Calculated properties

formula, space group, functional, calculated E_gap [eV], experiment
rhombohedral Ca2IrSiI, R3m, DFT-r2SCAN, 0.0, -
trigonal gallium selenide, P-3m1, DFT-HSE06, 1.7, "GaSe (layered): band gap = 2.05 eV (300 K, direct)"
Sr2AuTaO6, I4/m, DFT-HSE06, 2.1, -
tetragonal Li2HgO2, I4/mmm, DFT-HSE06, 2.1, -
monoclinic Ca2SnGeTe4, Cm, DD-r2SCANH with spin-orbit coupling, 0.9, -
monoclinic Zn3SbBr3, Pm, DFT-HSE06, 1.5, -
rhombohedral KSnSb, R3m, DFT-HSE06, 0.7, "KSnSb (P63mc): band gap = 0.54 eV (powder, diffuse reflectance)"
rhombohedral In2ICl, R-3m, an optimally tuned hybrid with spin-orbit coupling, 1.6, -
monoclinic BaAgCuTe2, P2_1/c, r2SCAN+rVV10, 1.0, -
hexagonal aluminum chloride, P6_3/mmc, DFT-HSE06, 5.3, -
monoclinic VO2F·H2O, Cm, DD-r2SCANH, 5.1, -
Cd2Ta2O6Se, Fd-3m, DFT-r2SCAN, 3.8, -
tetragonal KAlPo2, I4/mcm, DFT-HSE06, 1.9, -
monoclinic K3SnS3, C2/m, DFT-HSE06, 3.2, -
monoclinic bismuth bromide, C2/m, DFT-HSE06, 3.5, -
Te7O12F4, C2/c, r2SCAN+rVV10, 3.6, -
monoclinic magnesium metagermanate, C2/m, DFT-r2SCAN, 3.6, "MgGeO3 (Pbca): optical gap = 5.68 eV (polycrystal, 295 K, diffuse reflectance)"
hexagonal lithium iodide, P6_3mc, r2SCAN+rVV10, 5.0, "LiI (P63mc): optical gap = 6.12 eV (film, exciton spectrum)"
rhombohedral Li2GeTeO6, R3, DFT-HSE06, 3.9, "band gap = 4.65 eV (powder, diffuse reflectance)"
Cu2CdSiS4, Pmn21, HSE06 with spin-orbit coupling, 2.4, band gap = 2.45 eV (orthorhombic)
cubic AgScS2, Fd-3m, an optimally tuned hybrid with spin-orbit coupling, 2.5, -
TiS3, P21/m, r2SCAN+rVV10, 0.5, band gap = 1.07 eV (optical absorption)
rhombohedral SrCaAg2I6, R-3, DFT-r2SCAN, 3.5, -
triclinic Cs3GaWO6, P1, DFT-HSE06, 5.0, -